AlN5Y4 [R-3m]
functional: PBE
computed Eg: 0.4 eV

rock-salt zirconium monocarbide [Fm-3m], uniaxially strained by +4.5% along [001]
functional: PBE
crystal density: 6.372 g/cc
average nearest-neighbour interatomic distance: 2.338 Å
shortest C–X distance (X in the first shell): 2.338 Å
maximum first-shell C–neighbour separation r_max: 2.461 Å
avg. transverse strain εT: -0.748 %
observed: unstrained ZrC (cubic, Fm-3m): density = 6.56 g/cm³ (theoretical density)

CdMn5Se6 [C2/m]
functional: LDA
remark: not the ground state
net magnetization: 1.8 μB per atom

BrCsI2Pb [Pmmm], initial symmetry P21/m
functional: LDA
crystal density: 5.399 g/cc
average nearest-neighbour interatomic distance: 3.224 Å
lattice constant a: 4.420 Å
b-axis lattice constant: 5.721 Å
c-axis length: 8.195 Å
closest interatomic contact involving lead: 2.861 Å

W4Ge3Si5 [Cm]
functional: PET-MAD-S 1.6 (machine-learned potential)
lowest optical phonon frequency at Γ (imaginary shown as negative): 109.5 cm⁻¹

diamond-cubic Ge [Fd-3m]
functional: PBEsol
atomic volume: 23 Å^3/atom
observed: volume = 22.63 Å³/atom (298 K, diffraction)

S4Se2W3, 2D sheet, both in-plane lattice constants changed by +2.4%
functional: PBEsol
electron effective mass m*: 0.29 m_0

AgP2YZn [P3m1]
functional: LDA
remark: doubtful: the gap is so narrow that the bands may be inverted
electron effective mass m*: 0.33 m_0

GeO8Ti3 [P312], uniaxially strained by -1.5% along [0001]
functional: PBEsol
strain energy per atom: 1.199 meV/atom
σ_uniaxial (tensile > 0): -1.059 GPa

NbO6ScSr2 [Pmm2]
functional: PBE
atomic volume: 14 Å^3/atom

V3B4 [Immm], +2% biaxial strain in the (010) plane
functional: PET-MAD-S 1.6 (machine-learned potential)
strain energy per atom: 12.64 meV/atom
average in-plane stress (σxx + σyy)/2 (tensile > 0): 11.72 GPa

orthorhombic barium hydride
functional: HSE06
computed smallest direct gap: 4.379 eV

Ag2Cu2OS [Cmm2], -3% uniaxial strain along [100]
functional: PBE
maximum first-shell S–neighbour separation r_max: 2.362 Å
avg. transverse strain εT: 1.258 %

LuNbO4 [Pmc21]
functional: PBE
remark: doubtful
electron effective mass m*: 3.01 m_0

Mg2Cd2P2BrCl [C2]
functional: PBEsol+D3(BJ)
computed Eg: 1.6 eV

HgSe2Sn, 2D sheet
functional: SCAN
hole effective mass (harmonic mean over directions): 0.764 m_0

AsIMo [R3m], uniaxially strained by +1% along [1-100]
functional: PBE+D3(BJ)
atomic volume: 21 Å^3/atom

BST50 [P4/mmm], uniaxially strained by +1.2% along [100]
functional: PET-OMAD-S (machine-learned potential)
atomic volume: 12 Å^3/atom

lutetium tantalate [Cmc21], at 10 GPa
functional: r2SCAN
atomic volume: 12 Å^3/atom
observed: LuTaO4 (P2/c) at ambient pressure: volume = 11.92 Å³/atom (diffraction)

GaSbP6 [R3m], +1% biaxial strain in the (0001) plane
functional: PBEsol
perpendicular strain ε⊥ along the (0001) normal: -1.185 %

MgZnO2 [P3m1], +1% biaxial strain in the (11-20) plane
functional: rigid-ion Morse (force field)
lowest optical phonon frequency at Γ (imaginary shown as negative): 130.1 cm⁻¹

Al3Cd2InO8 [Cm], under biaxial strain of +4.5% in the (001) plane, other dimensions fixed
functional: PBEsol
electron effective mass m*: 0.21 m_0

Cr3O [P-31c]
functional: PBE
remark: doubtful: it includes the strain energy of another functional's geometry
formation energy per atom: -0.4 eV atom⁻¹

wurtzite gallium(III) arsenide
functional: r2SCAN
hole effective mass (harmonic mean over directions): 0.141 m_0
observed: GaAs (F-43m): hole mass = 0.48 m_e (density-of-states)